Calculated properties

1. Ga2 Ge1 N4 Zn1 (space group I4̄2m, #121): full matrix elements in PBEsol, on HSE06's bands electron mobility μe (full matrix elements) 1600 cm² V⁻¹ s⁻¹
2. Cr4 S8 Si1 (space group F4̄3m, #216): DFT (r2SCAN) B0 69 GPa
3. Sc5AsSe5 (space group C2/m): DFT (r2SCAN) crystal density 4.78 g/cm3, decomposition energy ΔEd (compound minus competing phases) -3 meV per atom, cohesive energy per atom 5.14 eV atom⁻¹, DOS(EF) 0.34 per eV per atom
4. AlCl3 (space group C2/m): HSE06, without spin-orbit coupling computed photodiode band gap 6.62 eV
5. Ca1 Ge2 Ni2 (space group I4/mmm, #139): DFT-PBEsol net magnetization 0.00 μ_B/atom
6. cubic dititanium carbide: r²SCAN with the coupling to phonons electronic heat capacity coefficient calculated with r2SCAN, after any correction for spin-orbit interaction 3.22 mJ/(mol K²)
7. chalcopyrite silver aluminum telluride: MPB, on r²SCAN with the gap of HSE06 minimum waveguide pitch (two guides, λ = 1550 nm) 1394 nm
8. Ti3Al (space group P63/mmc): DFT (r2SCAN) shear modulus μ 65 GPa, tensile modulus 166 GPa [experiment: shear modulus 59 GPa, Young's modulus 145 GPa (α2)]
9. In1 Mn2 Pd4 Sb1 (space group R3̄m, #166): DFT (r2SCAN) highest magnetic moment on any atom 4.22 μ_B, saturation magnetic polarisation Js 0.79 T, unsigned degree of spin polarisation at EF 18 %, energy change from FM to the most stable non-FM ordering 25 meV per magnetic atom
10. ZrW2O8 (space group C2/c): the Bethe-Salpeter equation for an X-ray absorption spectrum (on r²SCAN's bands) (remark: at one of O's 4 sites) σ_abs at the first O K-edge XAS peak (BSE) 1.29 Mb
11. rhodium(III) oxide (Rh₂O₃) (space group R3̄c, #167): DFT-PBEsol net magnetization 0.00 μ_B/atom
12. Lu6 O12 W1 (space group R3̄, #148): DFT (r2SCAN) ion-clamped dielectric constant 4.38, lowest zone-centre optical mode frequency 81 cm⁻¹, ω_max(Γ) with LO–TO splitting 802 cm⁻¹
13. K1 Pr1 Te2 (space group R3̄m, #166): DFT (r2SCAN) volume per atom 38.3 Å³/atom [experiment: volume 37.21 Å³/atom (diffraction)]
14. Sr2Pb3O8 (space group C2/m): DFT (r2SCAN) net magnetization 0.00 μ_B/atom
15. ordered W₀.₈₇₅Mo₀.₁₂₅Se₂ (space group P6̄m2, #187): r²SCAN's bands fitted to HSE06's (with spin-orbit coupling) input bandgap (HSE06+SOC) 1.40 eV
16. Rb3AuSn4 (space group Pmmn): r²SCAN+rVV10 lattice thermal conductivity κa at 300 K from r2SCAN BTE calculations 0.37 W/mK, lattice thermal conductivity along the b axis at 300 K (BTE, r2SCAN) 0.34 W/mK, c-axis lattice thermal conductivity at 300 K from the Boltzmann transport equation with r2SCAN 0.87 W/mK, phonon mean free path at which the normalized cumulative κL reaches 0.5 (BTE with r2SCAN, T = 300 K) 15.8 nm, κL (avg., isotopically pure, 300 K, r2SCAN-BTE) 0.53 W/mK, 4ph share of heat-carrying phonon scattering at T = 300 K in vdW-corrected r2SCAN 15.9 %
17. Ag1 As1 O3 (space group R3̄, #148), temperature: 300: Boltzmann equation in the hybrid HSE06 HSE06-BTE ⟨κl⟩ at 300 K 3.60 W/mK, min. principal κL (300 K, BTE, HSE06) 0.99 W/mK, max-to-min anisotropy ratio of the phonon thermal conductivity at 300 K from HSE06 BTE calculations 4.96, mean frequency-normalised phonon linewidth at 300 K from HSE06 Boltzmann transport 3.45 %, proportion of lattice thermal conductivity due to interband phonon tunnelling at 300 K (Boltzmann transport, HSE06) 9.23 %
18. Co2 Ge2 U1 (space group I4/mmm, #139): DFT (r2SCAN) B0 134 GPa
19. Hf3C2N (space group P-3m1): DFT (r2SCAN) spin polarization of the current (negative for minority spin) 0.00 %, ħω_p (minimum over directions) 4.29 eV, maximum directional plasma frequency ωp,max 6.01 eV, ρ0λ 16.2 10⁻¹⁶ Ω m², minimum ρλ over the transport axes 13.5 10⁻¹⁶ Ω m², ρλ along the worst axis 26.5 10⁻¹⁶ Ω m²
20. Al1 Co2 Fe2(0001) surface (space group R3̄m, #166): DFT (r2SCAN) vacuum work function 4.14 eV
21. SrO3 (space group Aea2), (100) surface: DFT (r2SCAN) ionization potential (IP) 4.31 eV
22. Sc1 Te4 Y2 (space group C2/m, #12): DFT (r2SCAN) reflectance difference between polarizations at 555 nm 4 points
23. D022 VAl3 (space group I4/mmm): DFT (r2SCAN) B0 132 GPa
24. Bi2 Ti4 V1 (space group I4/mcm, #140): DFT (r2SCAN) formation energy -0.22 eV atom⁻¹
25. zincblende cadmium selenide: DFT (r2SCAN) net magnetization 0.00 μ_B/atom
26. BiTaO4 (space group Pnna): hybrid DFT (HSE06) computed bandgap energy 4.54 eV [experiment: BiTaO4 (P-1): band gap 3.06 eV (powder, UV-vis diffuse reflectance)]
27. Cu1 Ga1 Te4 Zn2 (space group I4̄2m, #121): Boltzmann equation in the hybrid HSE06 proportion of lattice thermal conductivity due to interband phonon tunnelling at 300 K (Boltzmann transport, HSE06) 1.27 %, max-to-min anisotropy ratio of the phonon thermal conductivity at 300 K from HSE06 BTE calculations 1.04, min. principal κL (300 K, BTE, HSE06) 10.51 W/mK, mean frequency-normalised phonon linewidth at 300 K from HSE06 Boltzmann transport 1.10 %, directionally averaged HSE06 κL at 300 K 10.66 W/mK
28. Ni2 Sc1 Si3 (space group I4/mmm, #139): DFT-PBEsol lowest principal resistivity ρ_min at 300 K (phonon scattering only) 18.92 μΩ-cm, ρ_max/ρ_min over crystal directions 3.45, Ziman resistivity ρe-ph at T = 77 K 2.76 μΩ-cm, relative temperature coefficient of the electron-phonon resistivity, d(ln ρ)/dT, at 300 K 0.391 % per K, electron momentum relaxation time at 300 K (Drude model) 12.2 fs, DFT-PBEsol intraband plasma frequency 4.03 eV
29. barium nickel tantalate (Ba₃NiTa₂O₉) (space group P3̄m1, #164): r²SCAN+U highest magnetic moment on any atom 1.74 μ_B, saturation magnetic polarisation Js 0.00 T, energy change from FM to the most stable non-FM ordering -1 meV per magnetic atom
30. O9 Sr1 Zr4 (space group P4/n, #85): hybrid DFT (HSE06) net magnetization 0.00 μ_B/atom
31. Ca1 N4 Ta2 (space group Ama2, #40): DFT (r2SCAN) shear modulus μ 111 GPa, tensile modulus 269 GPa
32. Cu2InGaSe4 (space group I-4): DFT (r2SCAN) crystal density 5.62 g/cm3, decomposition energy ΔEd (compound minus competing phases) 4 meV per atom, cohesive energy per atom 3.46 eV atom⁻¹